We ran PET-OMAD-S+D3(BJ) (machine-learned potential) on wurtzite BP (P6_3mc) (-1.6% [0001] uniaxial strain) and found that its V/N is 11 Å^3/atom. In the lab, unstrained BP (F-43m) shows a volume of 11.68 Å³/atom (diffraction).
When Ta2NbAsP2 (Amm2) (-3% uniaxial strain along [001]) is calculated with TM, the V/N is 16 Å^3/atom.
When monoclinic ZnAl3 (C2/m) is calculated with DFT (r2SCAN), the V/N is 16 Å^3/atom.
We ran rVV10 on rhombohedral Sn2SSeTe2 (R3m) and found that its V/N is 29 Å^3/atom.
When AsSI (P21/m) is calculated with PBEsol+D3(BJ), the V/N is 26 Å^3/atom.
We ran r²SCAN+D3(BJ)-ATM on Mg2GeSe4 (Fd-3m) (at 4.5 GPa) and found that its V/N is 21 Å^3/atom.
We ran hybrid DFT (HSE06) on monoclinic Cu2Te2S (C2/m) and found that its V/N is 23 Å^3/atom.
We ran PET-OMat-S (machine-learned potential) on Ti2WCu (Fm-3m) and found that its V/N is 15 Å^3/atom.
When monoclinic SrH4O2BrCl (Cm) is calculated with MACE-MPA-0 (machine-learned potential) (remark: doubtful: it relaxed to a cell whose proportions differ from the given one's by over 8%), the V/N is 20 Å^3/atom.
When KScSeTe (R3m) is calculated with DFT-PBEsol, the V/N is 28 Å^3/atom.
When AlB2-type ScB2 (P6/mmm) is calculated with r²SCAN+SOC, the V/N is 10 Å^3/atom. As measured, it has a volume of 10.08 Å³/atom (diffraction).
When Mg3NSb (Pm-3m) (at 15 GPa) is calculated with DFT (LDA), the V/N is 14 Å^3/atom.
We ran DFT (LDA) on monoclinic InGaAsP (Cc) and found that its V/N is 23 Å^3/atom.
When CsLiCd3O4 (Cm) is calculated with hybrid DFT (HSE06), the V/N is 16 Å^3/atom.
We ran hybrid DFT (HSE06) on rhombohedral PbMnF6 (R-3) and found that its V/N is 17 Å^3/atom.
We ran DFT-PBEsol on BaMgCu2Al2 (P-3m1) and found that its V/N is 21 Å^3/atom.
We ran rVV10 on rhombohedral HfZr2Se6 (R-3) and found that its V/N is 26 Å^3/atom.
When orthorhombic Pd3MgO6 (Cmmm) is calculated with DFT-PBEsol, the V/N is 11 Å^3/atom.
When SiP (R3m) is calculated with r²SCAN+D3(BJ), the V/N is 20 Å^3/atom. When SiP (Cmc21) is measured, the volume is 20.64 Å³/atom (293 K, diffraction).
When monoclinic CaPtAs2O8 (C2/m) (ε_biax = +1% in the (001) plane) is calculated with r²SCAN+SOC, the V/N is 13 Å^3/atom.
We ran PET-OMAD-S+D3(BJ) (machine-learned potential) on In5PAs4 (R3m) and found that its V/N is 27 Å^3/atom.
When tetragonal MgHgSn2As4 (I-4) is calculated with PET-OMat-S (machine-learned potential), the V/N is 29 Å^3/atom.
We ran PET-OMat-S (machine-learned potential) on cubic Ti3Sn (Pm-3n) and found that its V/N is 18 Å^3/atom.
When trigonal ZrTa2Rh9 (P-3m1) (-2% [11-20] uniaxial strain) is calculated with hybrid DFT (HSE06), the V/N is 14 Å^3/atom.